First-principles data

With LDA, we obtain for an ultrathin sheet of Bi2OS2 in P4/nmm (layer count 1) an ionization energy of 5.27 eV.
With LDA, we obtain for VBGe2(11-20) in P3m1 (7.2 Å thick film) (remark: doubtful: it includes the strain energy of another functional's geometry) a surface formation energy of 0.50 J/m2.
Calculations on a Zn-for-Mn substitution in MnS in I-4m2 (1 in every 16 substituted) with r²SCAN yield a cell spin magnetic moment of 5 μ_B and a max. atomic spin moment ms of 4.137 μ_B.
Calculations on the (110) facet of zircon (ZrSiO4) (9.4 Å thick film) with PBE yield an electron affinity χ of 3.50 eV.
Calculations on Hf2NbN3(001) in Cmcm (8.9 Å thick film) with PBEsol yield a surface formation energy of 1.59 J/m2.
With PBEsol, we obtain for Ca2P(10-11) in R-3m (10.6 Å thick film) a vacuum work function of 2.61 eV.
With SevenNet-0 (machine-learned potential), we obtain for a neutral Ni vacancy in TiNiSi2 in P4/mmm (32-atom cell, from the pure elements) (remark: doubtful: it relaxed to a cell whose proportions differ from the given one's by over 8%) a defect formation enthalpy ΔHf of 0.68 eV.
Calculations on RbAsF6(11-20) in R-3 (11.7 Å thick film) with LAK (remark: doubtful: it includes the strain energy of another functional's geometry) yield a surface formation energy of 0.17 J/m2.
With PBEsol, we obtain for a neutral vacancy on the Mg sublattice (next to 2 O) in Mg3ZnS3O in Amm2 (32 atoms/cell) (remark: doubtful) a cell spin magnetic moment of 0.145 μ_B and a max. atomic spin moment ms of 0.022 μ_B.
With r2SCAN+rVV10, we obtain for a Ga-for-Zn substitution in B2 MnZn (1 in every 16 substituted) an average DOS within approximately ±0.4 eV of the Fermi level of 0.407 states/eV per atom, a cell spin magnetic moment of 0.000 μ_B and a max. atomic spin moment ms of 3.773 μ_B.
With PBE+D3(BJ), we obtain for K2Zn2O3 in P21/c a ΔHf of -1.43 eV/atom.
With HSE06@PBE, we obtain for GaBP2(11-20) in P3m1 (5.3 Å thick film) a theoretical band gap Eg of 0.75 eV.
Calculations on InGaPSb(11-20) in R3m (8.4 Å thick film) with RPBE yield an electron affinity χ of 3.79 eV.
Calculations on Ba3W2O9 in R-3c with WC yield a theoretical maximum gap around the Fermi energy of 3.465 eV and a theoretical occupied-unoccupied gap of 3.465 eV.
Calculations on a C-for-N substitution (site 1 of 6) in In2Ga3YN6 in P3m1 (doped with 5.56% carbon) with PBEsol (remark: doubtful) yield a cell spin magnetic moment of 0.120 μ_B and a max. atomic spin moment ms of 0.029 μ_B.
When LuTaO4 (P2/c) is measured, the volume is 11.92 Å³/atom (diffraction). With MACE-MPA-0 (machine-learned potential), we obtain for M'-LuTaO4 in P2/c (remark: doubtful: it relaxed to a cell whose proportions differ from the given one's by over 8%) a V/N of 12.6 Å³/atom.